{"formula": "CaPbZr2O6", "sg": "Amm2", "xc": "DFT (PBEsol)", "mean atomic volume [Å³/atom]": 14}
{"formula": "Lu3Mn3Ga2Si", "sg": "P-6", "xc": "DFT (PBEsol)", "calculated band gap [eV]": 0.0}
{"formula": "B2 CoAl", "sg": "Pm-3m", "xc": "DFT-LDA", "polycrystalline Poisson's ratio ν (Hill average)": 0.252, "v_L (polycrystal) [km/s]": 7.597, "aggregate shear-wave velocity V_S [km/s]": 4.375, "elastic Debye temperature θ_D [K]": 652.7, "lab value": "Debye temperature = 630 K (calorimetric, adiabatic low-temperature calorimetry)"}
{"formula": "wurtzite CdS", "sg": "P63mc", "xc": "BLYP", "calculated smallest valence-to-conduction band gap at the same k-point [eV]": 1.011, "lab value": "band gap = 2.45 eV (wurtzite, direct)"}
{"formula": "rock-salt RbBr", "sg": "Fm-3m", "case": "-1% uniaxial strain along [001]", "xc": "GW (G₀W₀@PBE)", "calculated smallest valence-to-conduction band gap at the same k-point [eV]": 6.781, "lab value": "unstrained RbBr (NaCl structure, Fm-3m): band gap = 7.2 eV"}
{"formula": "HfSnO4", "sg": "F-43m", "xc": "HSE06@PBE", "calculated band gap [eV]": 5.4}
{"formula": "Ga5AlAs6", "sg": "R3", "xc": "DFT (PBE)", "hole conductivity effective mass (directional harmonic mean) [m_0]": 0.078}
{"formula": "V2Mo2O11", "sg": "R-3m", "case": "-1.5% uniaxial strain along [0001], other dimensions held", "xc": "PBE+D3(BJ)", "CBM effective mass [m_0]": 0.64}
{"formula": "ScPb2TaO6", "sg": "Amm2", "case": "-2% (001) biaxial strain", "xc": "HSE03", "calculated smallest valence-to-conduction band gap at the same k-point [eV]": 3.699}
{"formula": "WMoS4", "case": "ultrathin sheet, both in-plane lattice constants changed by -1.5%", "xc": "DFT (PBEsol)", "ionization potential (IP) [eV]": 5.8}
{"formula": "alpha-GeTe", "case": "-2.4% (0001) biaxial strain", "xc": "DFT (PBE)", "remark": "without LO-TO splitting", "ω_max(Γ) [1/cm]": 149, "lab value": "unstrained GeTe (rhombohedral, R3m): highest zone-centre phonon = 140 cm⁻¹ (A1 mode, Raman)"}
{"formula": "wurtzite ZnTe", "sg": "P63mc", "case": "-1.5% biaxial strain in the (0001) plane", "xc": "DFT (PBEsol)", "remark": "without LO-TO splitting", "ω_max(Γ) [1/cm]": 190, "lab value": "unstrained ZnTe (zinc blende, F-43m): highest zone-centre phonon = 177 cm⁻¹ (single crystal, 300 K, off-resonance Raman)"}
{"formula": "SnSiC2", "sg": "R3m", "xc": "optB88-vdW", "CBM effective mass [m_0]": 0.32}
{"formula": "Hg2CrO4", "sg": "C2/c", "case": "using the Hg2MoO4 cell parameters", "xc": "r²SCAN+rVV10", "calculated smallest valence-to-conduction band gap at the same k-point [eV]": 0.783}
{"formula": "zinc blende ZnSe", "xc": "Stillinger-Weber (force field)", "remark": "without LO-TO splitting", "ω_max(Γ) [1/cm]": 338, "lab value": "highest zone-centre phonon = 205 cm⁻¹ (zinc blende, powder, 300 K, Raman scattering)"}
{"formula": "Li2ZnO4", "sg": "I41/amd", "xc": "HSEsol", "calculated band gap [eV]": 0.0}
{"formula": "SrAg4Sb2", "sg": "R-3m", "xc": "DFT (PBE)", "theoretical density [g/cc]": 7.544, "average nearest-neighbor distance ⟨d_NN⟩ [angstrom]": 2.913, "unit cell dimension a [angstrom]": 4.785, "lattice parameter c [angstrom]": 25.39, "mean bond length between the Sb site and its 10 nearest neighbours [angstrom]": 3.115, "lab value": "a = 4.74, c = 25.029 Å (trigonal CaCu4P2-type, hexagonal setting, X-ray diffraction)"}
{"formula": "GePbCSn", "sg": "P3m1", "xc": "SevenNet-0 (machine-learned potential)", "mean atomic volume [Å³/atom]": 22}
{"formula": "Ga2PAs", "sg": "P3m1", "xc": "PET-MAD-S 1.6 (machine-learned potential)", "G_H [GPa]": 44.73, "isotropic Young's modulus in the Voigt–Reuss–Hill (VRH) scheme [GPa]": 110.8, "stiffness matrix element C11 [GPa]": 135.8, "stiffness matrix element C12 [GPa]": 45.38, "stiffness matrix element C13 [GPa]": 28.62, "stiffness matrix element C33 [GPa]": 159.0}
{"formula": "hexagonal close-packed Os", "case": "+0.75% (0001) biaxial strain", "xc": "PET-OMat-S (machine-learned potential)", "lowest optical phonon frequency at Γ (imaginary shown as negative) [1/cm]": 158.1}
{"formula": "TaNbW2", "sg": "P2/m", "xc": "r²SCAN+SOC", "calculated band gap [eV]": 0.0}
{"formula": "C40 CrSi2", "case": "external pressure of 1.5 GPa", "xc": "r2SCAN meta-GGA", "mean atomic volume [Å³/atom]": 12, "lab value": "CrSi2 (P6422) at ambient pressure: volume = 12.02 Å³/atom (diffraction)"}
{"formula": "NiFe", "sg": "C2/m", "case": "under uniaxial strain of -3% in the [010] direction", "xc": "DFT (PBE)", "magnetic moment [μ_B/atom]": 1.6, "lab value": "unstrained Fe0.5Ni0.5 (alloy, Fm-3m): saturation moment per atom = 1.65 μB (magnetisation)"}
{"formula": "CSi5N8", "sg": "I-4", "xc": "GFN1-xTB (tight binding)", "calculated band gap [eV]": 2.9}
{"formula": "zinc blende ZnO", "xc": "DFT (PBE)", "bulk modulus B_0 [GPa]": 127, "lab value": "ZnO (wurtzite, P63mc): bulk modulus = 139.4 GPa"}
{"formula": "orthorhombic SiS2", "xc": "HSE06 hybrid DFT", "calculated band gap [eV]": 3.7}
{"formula": "Li5MoNAs2", "sg": "P4/mmm", "xc": "r2SCAN meta-GGA", "density of states within about 0.2 eV of the Fermi energy [states/eV per atom]": 0.348, "G_H [GPa]": 52.25, "isotropic Young's modulus in the Voigt–Reuss–Hill (VRH) scheme [GPa]": 127.6, "stiffness matrix element C11 [GPa]": 108.8, "stiffness matrix element C12 [GPa]": 49.77, "stiffness matrix element C13 [GPa]": 30.93}
{"formula": "cubic ReO3", "sg": "Pm-3m", "xc": "PET-MAD-S 1.6 (machine-learned potential)", "bulk modulus B_0 [GPa]": 255, "lab value": "bulk modulus = 211 GPa (from measured elastic constants)"}
{"formula": "TaSiC2", "sg": "P63mc", "xc": "LAK", "calculated band gap [eV]": 0.0}
{"formula": "MgBa2TeO6", "sg": "Fm-3m", "case": "using the MgPb2TeO6 cell parameters", "xc": "DFT (PBEsol)", "remark": "doubtful", "hole conductivity effective mass (directional harmonic mean) [m_0]": 1.157}
{"formula": "InGa2P3", "sg": "Cm", "xc": "DFT-LDA", "calculated smallest valence-to-conduction band gap at the same k-point [eV]": 0.611}
{"formula": "CuFeSe2", "sg": "P-42m", "case": "-3% (001) biaxial strain", "xc": "SevenNet-0 (machine-learned potential)", "mean atomic volume [Å³/atom]": 20, "lab value": "unstrained CuFeSe2 (P-42c): volume = 21.12 Å³/atom (diffraction)"}